wolframite-type gallium tantalate / GW (G0W0@r2SCAN) / calculated E_gap: 5.61 eV; vs measured: band gap 4.61 eV (powder, diffuse reflectance)